Simulation summary

crystal, space group, case, functional, remark, result, experimental value
Cu3Ir4Sn2, P-3m1, fixed Cu3Ir4Ge2 cell, r²SCAN, -, electronic density of states near the Fermi level (within about 0.2 eV) 0.483 states/eV per atom, -
Y2SiAlC, P4/mmm, -, GGA-PBEsol, -, bulk modulus 103 GPa, -
Hg5ZnSe2Te4, P3m1, -, GGA-PBEsol, -, elastic stiffness coefficient c44 13.26 GPa; isotropic Poisson ratio (VRH) 0.352; polycrystalline longitudinal sound velocity 2.930 km s⁻¹; transverse sound velocity v_t of the polycrystalline aggregate 1.400 km s⁻¹; Debye temperature from elastic wave velocities 148.5 K, -
MgHg4S5, I-4m2, -, PET-MAD-S 1.6 (machine-learned potential), -, lowest Γ-point phonon frequency excluding acoustic modes (imaginary reported as negative) 19.49 cm⁻¹; lattice thermal conductivity (κ_xx + κ_yy + κ_zz)/3 at 300 K 1.131 W/(m·K); 300 K lattice thermal conductivity (LTC) transverse to the c axis 1.347 W/(m·K); Tr(κ_L)/3 at 300 K with zero isotopic mass variance 1.147 W/(m·K), -
Cd3Hg2S4Se, R3m, -, r²SCAN, -, directional harmonic mean hole mass ⟨1/m_h*⟩⁻¹ 0.183 m₀, -
ZrTi3S8, R-3m, -, HSE06+D3(BJ), -, calculated smallest direct gap 0.787 eV, -
wurtzite zinc monoxide, P63mc, "+1.6% biaxial strain in (11-20), no Poisson relaxation", r²SCAN, -, ⟨d_NN⟩ 1.995 angstrom; shortest O–neighbor distance in the first coordination shell 1.995 angstrom; longest O bond length in the first coordination shell 2.002 angstrom, -
CuGa3P2Te2, P-4m2, on the lattice of CuGa3P2Se2, SG4, without LO-TO splitting, top zone-centre optical mode 388 cm⁻¹, -
CdZn2SeTe2, I-4m2, -, Stillinger-Weber (force field), -, bulk modulus 56 GPa, -
Y2HfN3, C2/m, -, r²SCAN, -, length of lattice vector a 5.813 angstrom; unit-cell edge length b 10.13 angstrom; lattice parameter c 3.339 angstrom; ρ 8.218 g/cm^3; ⟨d_NN⟩ 2.324 angstrom; average distance between Hf and its 6 nearest neighbours 2.308 angstrom, -
CaAg3Si2, Cmmm, on the lattice of CaAg3Ga2, HSE, -, calculated E_gap 0.00 eV, -
Ba3Bi2Se6, R-3m, -, mTASK, -, calculated E_gap 1.32 eV, -
V2Mn, I4/mmm, -1.5% (110) biaxial strain, PET-OMat-S (machine-learned potential), without LO-TO splitting, top zone-centre optical mode 369 cm⁻¹, -
Au5Cu4, I4/mmm, -, EAM (force field), doubtful: it relaxed to a cell whose proportions differ from the given one's by over 8%, bulk modulus 142 GPa, -
MnCo2In3, Cmmm, -, HSE, doubtful: the cell isn't fully relaxed, mean atomic volume 19.5 Å^3/atom, -
Au3Ga2B, Pmm2, -, GGA-PBEsol, -, mean atomic volume 15.9 Å^3/atom, -
BaRu, P63/mmc, -, DFT-LDA, -, formation energy 0.47 eV/atom, -
MgMn3SeTe3, C2, -, GGA-PBEsol, -, calculated E_gap 1.14 eV, -
Be2HgZnSe4, Cm, -, DFT-LDA, -, calculated E_gap 0.95 eV, -
In2GaP2Sb, P3m1, -, PBEsol+D3(BJ), -, electronic density of states near the Fermi level (within about 0.2 eV) 0.096 states/eV per atom, -
CdSnF6, Fm-3m, -, r²SCAN, -, static relative permittivity 4.9, -
CaPb2WO6, C2/m, -, PET-OMat-S (machine-learned potential), -, mean atomic volume 14.8 Å^3/atom, -
Rb2YBiTe4, P2/m, -, GGA-PBEsol, doubtful, CBM effective mass 0.21 m₀, -
NbPtGa, F-43m, -, r²SCAN, without LO-TO splitting, top zone-centre optical mode 212 cm⁻¹, -
Ca2LuS3, P-3m1, -, DFT-LDA, -, calculated E_gap 0.00 eV, -
ZnSiN2 (zinc silicon nitride), R3m, -, optB88-vdW, -, directional harmonic mean hole mass ⟨1/m_h*⟩⁻¹ 0.587 m₀; G_Hill 86.55 GPa; Young's modulus (Voigt–Reuss–Hill average) 221.6 GPa; elastic stiffness coefficient c11 303.2 GPa; elastic stiffness coefficient c12 108.4 GPa, -
Al5P3Sb2, I-4m2, -, BEEF-vdW, -, directional harmonic mean hole mass ⟨1/m_h*⟩⁻¹ 0.420 m₀, -
HgAs2S4, C2/m, -, HSE, doubtful: the result may have an error that comes from the set-up or the analysis, mean first-shell distance at the As site 2.625 angstrom, -
alpha-tellurium(IV) oxide, -, "-3% biaxial strain in (110), no Poisson relaxation", rMGGAC, -, calculated E_gap 3.54 eV, "unstrained TeO2 (P41212): band gap 3.58 eV (powder, 295 K, diffuse reflectance)"
SrBiBS4, C2/m, -1.2% (100) biaxial strain, DD-r2SCANH, -, calculated smallest direct gap 2.996 eV, -
InBAl3Sb5, Imm2, -, DFT-LDA, doubtful: it includes the strain energy of another functional's geometry, formation energy 0.11 eV/atom, -
SrMg2Sb2, I4/mmm, on the lattice of SrMg2Bi2, GGA-PBEsol, -, median optical transition energy 2.721 eV, -